At the HSE06@PBE level, SrAs2O6 (P-31m) shows a calculated smallest direct gap of 5.584 eV.

At the HSE06 hybrid DFT level, ordered In0.8Al0.2As (Imm2) shows a calculated smallest direct gap of 0.743 eV and a hole mass (harmonic mean over directions) of 0.115 m_e.

According to HSEsol, CaPbSe2 (P4/mmm) has a calculated smallest direct gap of 1.010 eV.

At the HSE06 hybrid DFT level, Tl2HSeBr (P21/m) (+2.4% biaxial strain in the (001) plane, other dimensions held) shows a calculated smallest direct gap of 2.320 eV.

At the HSE06 hybrid DFT level, KBiF4 (P4/mmm) shows a calculated smallest direct gap of 6.630 eV.

At the HSE06 hybrid DFT level, LiYAuIn (F-43m) shows a calculated smallest direct gap of 1.264 eV.

At the HSE06 hybrid DFT level, CdMgS2 (Pmn21) (-1.2% uniaxial strain along [001]) shows a calculated smallest direct gap of 3.069 eV.

At the HSE06 hybrid DFT level, bismuth oxyselenide (I4/mmm) (ε = +1.5% along [001], all other strain components zero) shows a calculated smallest direct gap of 2.231 eV.

At the HSE06 hybrid DFT level, HfTi2Pt4Bi4 (I-42m) (cell parameters taken from HfTi2Pt4Sb4) shows a calculated smallest direct gap of 1.593 eV.

According to HSE12s, FeSi-type ruthenium monosilicide (+2.25% biaxial (001) strain at constant perpendicular cell length) has a calculated smallest direct gap of 0.781 eV. Measurements on unstrained RuSi (P213) find a band gap of 0.31 eV (activated resistivity).

At the AM05 level, KLi2P (Fm-3m) shows a calculated smallest direct gap of 2.051 eV.

According to AM05, Au2AlGaS4 (I-4) (cell parameters taken from Ag2AlGaS4) has a calculated smallest direct gap of 0.337 eV.

According to HSE06+D3, Sr2SeI2 (P-3m1) has a calculated smallest direct gap of 4.417 eV.

At the DD-r2SCANH level, chalcopyrite magnesium silicon diphosphide (ε = +2% along [110], all other strain components zero) shows a calculated smallest direct gap of 2.220 eV. As measured, unstrained MgSiP2 (chalcopyrite, I-42d) has a band gap of 2.03 eV.

According to LAK, molybdenum digermanide (P6222) has a calculated smallest direct gap of 0.523 eV.

At the r2SCAN+D3(BJ) level, ZrSnPtS6 (Cm) shows a calculated smallest direct gap of 1.602 eV.

At the r2SCAN meta-GGA level, AgInAt4 (I-4) (under biaxial strain of +0.8% in the (001) plane) shows a calculated smallest direct gap of 1.698 eV.

At the HISS level, Mg3Hf2TiIr3Ga3 (Imm2) (under biaxial strain of +1.2% in the (001) plane) shows a calculated smallest direct gap of 1.802 eV.

According to HSE06 hybrid DFT, CsMg4Bi3 (P4/mmm) has a calculated smallest direct gap of 1.275 eV.

According to PBEsol0, Al8P3As4Sb (Pm) has a calculated smallest direct gap of 1.946 eV.

According to HSE06 hybrid DFT, HP-bismuth trioxide (P31c) (+1.6% biaxial (10-10) strain at constant perpendicular cell length) has a calculated smallest direct gap of 2.784 eV, an energy relative to the unstrained cell of 1.783 meV/atom and a mean in-plane stress, positive in tension of 1.057 GPa. As measured, unstrained Bi2O3 (β, tetragonal, P-421c) has a band gap of 2.58 eV.

At the HSE06 hybrid DFT level, La2SiO5 (I41/amd) shows a calculated smallest direct gap of 3.687 eV.

According to HSE06 hybrid DFT, NaLaRuH6 (F-43m) has a calculated smallest direct gap of 3.850 eV and a hole mass (harmonic mean over directions) of 2.982 m_e.

At the MN15 level, beta-beryllium monoxide (uniaxial strain ∥ [110]: -1%) shows a calculated smallest direct gap of 10.78 eV, an energy relative to the unstrained cell of 0.821 meV/atom and a uniaxial stress, positive in tension of -3.352 GPa. Measurements on unstrained BeO (wurtzite, P63mc) find a band gap of 10.6 eV.

At the r2SCAN0 level, WSnS4 (P-6m2) shows a calculated smallest direct gap of 2.322 eV.

According to r2SCAN+rVV10, orthorhombic Li2NiO2 has a calculated smallest direct gap of 1.692 eV.

According to BEEF-vdW, ordered In0.5Al0.5P (P-4m2) (under biaxial strain of +1% in the (110) plane) has a calculated smallest direct gap of 1.520 eV. As measured, In0.5Al0.5P (zincblende random alloy, F-43m) has a smallest direct gap of 2.6 eV (film, low-temperature optical absorption).

According to B3PW91, K2Tl3InBr6 (C2) (under biaxial strain of +1% in the (001) plane) has a calculated smallest direct gap of 3.752 eV.

At the HSE06 hybrid DFT level, RaAuOF (P4/nmm) shows a calculated smallest direct gap of 0.586 eV and a hole mass (harmonic mean over directions) of 0.934 m_e.

At the r2SCAN+D3(BJ) level, InAl2P2Bi (Cm) shows a calculated smallest direct gap of 0.939 eV.

According to r2SCAN meta-GGA, Li3YAs2 (P-3m1) has a calculated smallest direct gap of 1.522 eV.

According to r2SCAN meta-GGA, Rb2Li2ThO4 (C2/m) (+2.25% biaxial (010) strain at constant perpendicular cell length) has a calculated smallest direct gap of 4.019 eV.